DFT results

Q: What does r2SCAN give for PdPtH6 (R-3)?
A: The ρ is 7.472 g/cm³, the average nearest-neighbor distance is 1.681 angstrom, the lattice parameter a is 4.536 angstrom, the c is 11.51 angstrom and the avg. NN distance at the H site (2 neighbors) is 1.698 angstrom.

Task: estimate the LDA result for CsKAg2O4 (C2) (remark: doubtful: it includes the strain energy of another functional's geometry).
Answer: ΔE<sub>f</sub> -0.9 eV per atom

Q: What does PET-OMat-S (machine-learned potential) give for hexagonal AuGa (P-6m2)?
A: The V/N is 20 Å³/atom.
Experiment gives AuGa (Pnma) a volume of 17.14 Å³/atom (diffraction).

Task: estimate the vdW-DF3-opt1 result for NbHfB2 (Amm2).
Answer: density of states within about 0.2 eV of the Fermi energy 0.353 states/eV per atom and average v<sub>F</sub> 5.037 10⁵ m/s

Task: estimate the PBEsol+D3(BJ)-ATM result for rhombohedral AuAgCl<sub>6</sub> (R-3).
Answer: V/N 22 Å³/atom

Task: estimate the r2SCAN result for monoclinic Pt<sub>4</sub>Pd<sub>4</sub>ZnAg (C2/m).
Answer: density of states within about 0.4 eV of the Fermi energy 1.132 states/eV per atom, highest Γ-point phonon frequency of the simulation cell 211.5 cm-1 and alloy formation enthalpy from the Immm parent compounds Pt<sub>2</sub>Pd<sub>2</sub>Zn and Pt<sub>2</sub>Pd<sub>2</sub>Ag 1.999 meV per atom

Task: estimate the PBEsol result for triclinic ordered NaCd<sub>0.5</sub>Zn<sub>1.5</sub>Al<sub>0.5</sub>Ga<sub>0.5</sub>Se<sub>4</sub> (P1).
Answer: static dielectric constant 9

Task: estimate the r²SCAN+D3(BJ)-ATM result for tetragonal MgIn<sub>2</sub>SnN<sub>4</sub> (I-42m).
Answer: calculated lowest direct band-gap energy E<sub>dir</sub> 0.704 eV